Calculated properties

At the MACE-MPA-0 (machine-learned potential) level, Cd6Se5Te [R3] shows an average volume per atom of 31 Å^3/atom.
According to PBE, In₃Ga₃AlP₇ [R3m] has an orientationally averaged effective hole mass (harmonic average) of 0.190 m0.
At the PBE level, ordered PbS₀.₅Se₀.₅ [P2₁/m] (-2.4% uniaxial strain along [001]) (remark: doubtful: the gap is so narrow that the bands may be inverted) shows an electron effective mass m* of 0.14 m0.
In the lab, unstrained MgSiP2 (chalcopyrite, I-42d) shows a band gap of 2.34 eV (UV-vis-NIR transmittance). At the PBEsol level, MgSiP2 [Pna21] (on the lattice of MgSiAs2) shows a calculated direct band gap of 1.856 eV.
According to LDA, ordered Sn₁.₂₅Si₀.₇₅C [Pm] (remark: doubtful: it includes the strain energy of another functional's geometry) has an E_f of 0.6 eV/atom.
At the rev-vdW-DF2 level, ordered GeS₀.₂₅Te₀.₇₅ [Pm] shows an a-axis length of 4.319 angstrom, a lattice constant b of 4.115 angstrom, a unit-cell edge length c of 11.93 angstrom, a crystallographic density Dx of 5.537 g/cm^3, a mean nearest-neighbour distance of 2.713 angstrom and an interaxial angle β in the conventional cell of 93.97 deg.
At the WC level, ordered Sn₀.₂Si₀.₃Ge₀.₅ [I4̄m2] (+1.5% biaxial strain in the (100) plane) shows a strain-induced change in total energy of 4.587 meV/atom and a half-trace of the in-plane stress tensor (compression negative) of 1.910 GPa.
At the PBEsol level, Li₂TaNbO₆ [Pmm2] shows a calculated E_gap of 1.8 eV.
In the lab, SrHfO3 (Pnma) shows a band gap of 6.1 eV (film, spectroscopic ellipsometry). According to PBEsol, tetragonal SrHfO3 [I4/mcm] (+4.5% biaxial strain in the (001) plane) has a calculated direct band gap of 3.734 eV.
At the PBE+D3(BJ) level, AuAlI₄ [R3̄m] (at 0.5 GPa) shows an a-axis length of 4.074 angstrom, a unit-cell edge length c of 38.12 angstrom, a crystallographic density Dx of 6.652 g/cm^3, a mean nearest-neighbour distance of 2.893 angstrom, a minimum first-shell distance around Al of 2.877 angstrom and a longest Al bond length in the first coordination shell of 2.877 angstrom.
At the GLLB-SC level, Cs₂BaPbCl₆ [P4/mmm] shows an electron effective mass m* of 0.44 m0.
According to MACE-MPA-0 (machine-learned potential), LaScB2O6 [R-3] has an average volume per atom of 12 Å^3/atom.
At the PBEsol level, CrZr4NbN6 [P-3m1] shows a crystallographic density Dx of 7.530 g/cm^3, a mean nearest-neighbour distance of 2.201 angstrom, an a-axis length of 3.164 angstrom, a unit-cell edge length c of 15.11 angstrom and a Zr-site bond length averaged over the 6 nearest neighbours of 2.252 angstrom.
At the GFN1-xTB (tight binding) level, ScGa₃O₆ [R3] (+0.75% uniaxial strain along [11-20]) shows an average volume per atom of 10 Å^3/atom.
According to PBE, beta-AgBiSe₂ (+2.4% biaxial strain in the (11-20) plane, other dimensions held) has a strain-induced change in total energy of 10.03 meV/atom and a half-trace of the in-plane stress tensor (compression negative) of 2.511 GPa.
According to AM05, ordered CoGa₀.₅Al₀.₅ [P4/mmm] has an average DOS within approximately ±0.2 eV of the Fermi level of 0.512 states/eV per atom and an average Fermi velocity of 2.635 10⁵ m/s.
According to r²SCAN, TaTe4 [P4/mcc] (remark: doubtful: differences from other cells or methods may come from unequal k-meshes, smearings or other settings) has a Hill shear modulus of 23.45 GPa, an aggregate Young's modulus Y (VRH) of 58.32 GPa, a c11 of 83.04 GPa, a c12 of 18.37 GPa, a c13 of 9.71 GPa and a c33 of 99.52 GPa.
At the PBEsol level, In₂GaAlO₆ [P6̄m2] (+1.6% uniaxial strain along [0001]) shows a strain-induced change in total energy of 1.790 meV/atom and a stress along the uniaxial loading direction (positive for tension) of 3.416 GPa.
At the PBEsol level, TiMoN₂ [P6̄] (-1.5% uniaxial strain along [1-100], other dimensions held) shows a mean nearest-neighbour distance of 1.996 angstrom, a minimum first-shell distance around Mo of 1.955 angstrom and a longest Mo bond length in the first coordination shell of 2.088 angstrom.
At the r²SCAN level, Cr₃Ge [Pm3̄n] (-2% biaxial strain in the (001) plane) shows an average DOS within approximately ±0.2 eV of the Fermi level of 0.716 states/eV per atom.
According to PBEsol, ordered Ga₀.₅Al₀.₅N [P4/mmm] (+0.8% biaxial strain in the (001) plane) has an average volume per atom of 9 Å^3/atom.
At the PET-OMat-S (machine-learned potential) level, MoSn2S6 [R-3] (remark: doubtful: it includes the strain energy of another functional's geometry) shows an E_f of -0.4 eV/atom.
According to PET-MAD-S 1.6 (machine-learned potential), V2W3N5 [P-6m2] (+1.2% uniaxial strain along [0001]) has an average volume per atom of 10 Å^3/atom.
According to PBE0@PBE, HgCd₃S₃Se [P3m1] (on the lattice of HgZn3S3Se) has a calculated E_gap of 2.3 eV.